Sc2In intermetallic (P63/mmc, no. 194) by r2SCAN -> density 4.92 g/cm³, energy above competing phases -37 meV/atom, cohesive energy 3.96 eV/atom, states at Fermi level 0.88 per eV per atom
MnSe (manganese selenide) (P-43n, no. 218) by r2SCAN -> volume 22.2 Å³ per atom [observed: MnSe (P63mc): volume 24.70 Å³/atom (diffraction)]
Fe2NBr (Pna21) by r²SCAN+rVV10 -> volume 16.5 Å³ per atom
SrMn3O4 (strontium manganese oxide) (I-42m, no. 121) by r²SCAN+U, by a search for non-collinear orders -> net moment with spins free to turn 0.44 μB per formula unit
NbMn6Ga2Ge4 (niobium manganese gallium germanide) (P6/mmm, no. 191) by PBE -> net moment 0.90 μB per atom
KLaO2 (potassium lanthanum oxide) (P63/mmc, no. 194) by r2SCAN -> density 4.86 g/cm³, energy above competing phases 128 meV/atom, cohesive energy 5.35 eV/atom [observed: KLaO2 (α-NaFeO2 type, R-3m): density 4.72 g/cm³ (X-ray density)]
RbBa2LaTe4 (rubidium barium lanthanum telluride) (P21/m, no. 11) by HSE06 -> calculated band gap 1.45 eV
cubic rubidium lead fluoride by HSE06 -> calculated least direct gap 3.97 eV
MgRuSn4 intermetallic (I4/mcm, no. 140) by r²SCAN+rVV10 -> energy of formation -0.21 eV per atom
NaHg2AsBr2 (I-42d) by r²SCAN+rVV10 -> net moment 0.00 μB per atom
SrZnAsF (P4/nmm) by r2SCAN -> volume 19.2 Å³ per atom
RhAsTe (P213, no. 198) by r²SCAN+rVV10 -> density 8.59 g/cm³, energy above competing phases -44 meV/atom, cohesive energy 4.37 eV/atom [observed: RhAsTe (pyrite-type derivative): density 8.66 g/cm³ (298 K, X-ray density)]
WS2 (tungsten disulfide) (R-3m, no. 166) by r²SCAN+rVV10 -> net moment 0.00 μB per atom
KCl2 (potassium chloride) (R-3m, no. 166) by r2SCAN -> energy of formation -1.49 eV per atom
CsU2O6Cl (Cmmm) by r2SCAN -> calculated band gap 1.61 eV
Mg2Pd4AlSb (magnesium palladium aluminum antimonide) (P4/mmm, no. 123) by r2SCAN -> shear modulus 37 GPa, Young's modulus 101 GPa
MnFeGe (manganese iron germanide) (P4/nmm, no. 129) by PBE -> energy of formation -0.09 eV per atom
Ta3Nb4B5C3 (Imm2, no. 44) by PBE -> energy of formation -0.71 eV per atom
Sr6Bi2AsN (Fm-3m) by r²SCAN+rVV10 -> volume 33.1 Å³ per atom
K2PtC2 (potassium platinum carbide) (P-3m1, no. 164) by DD-r²SCANH with spin-orbit coupling -> excess of the least direct gap over the band gap by DD-r2SCANH 0.03 eV
La4Mg2PtGe3 (lanthanum magnesium platinum germanide) (Immm, no. 71) by PBE -> volume 26.1 Å³ per atom
Tb3Pd4Ge4 (terbium palladium germanide) (Immm, no. 71) by PBE -> bulk modulus 112 GPa
Mn2PN3 (Cmc21) by r²SCAN+rVV10 -> volume 10.9 Å³ per atom
tetragonal yttrium oxyfluoride (P4/nmm, no. 129) by HSE06 -> volume 13.3 Å³ per atom [observed: YOF (R-3m): volume 13.10 Å³/atom (diffraction)]
KSi2O4Cl (R-3m, no. 166) by r²SCAN+rVV10 -> energy of formation -2.79 eV per atom
perovskite KTiO2F by r2SCAN -> density 3.76 g/cm³, energy above competing phases 111 meV/atom, cohesive energy 5.50 eV/atom [observed: KTiO2F (cubic perovskite, Pm-3m): density 3.68 g/cm³ (X-ray density)]
InVCl3 (indium vanadium chloride) (P63/mmc, no. 194), double counting: following, kelvin: 600 by PBEsol+DMFT at 600 K -> magnetic ions' share of the states at the poorer edge of that gap 61 %
Sr4Fe4O11 (strontium iron oxide) (P4/mmm, no. 123) by r2SCAN -> calculated band gap 0.00 eV
FeRhIr intermetallic (Amm2, no. 38) by r2SCAN -> density 14.40 g/cm³, energy above competing phases 64 meV/atom, cohesive energy 5.84 eV/atom, states at Fermi level 0.77 per eV per atom
YPt2Si2 (yttrium platinum silicide) (P4/nmm, no. 129), compare: elements by PBEsol -> volume in PBEsol 16.88 Å³ per atom, formation energy in PBEsol -1.155 eV per atom
BiHfTaO6 (Pc) by r2SCAN -> density 9.41 g/cm³, energy above competing phases 55 meV/atom, cohesive energy 6.57 eV/atom
Li2TiVO4 (lithium titanium vanadium oxide) (I-4m2, no. 119) by r2SCAN -> bulk modulus 161 GPa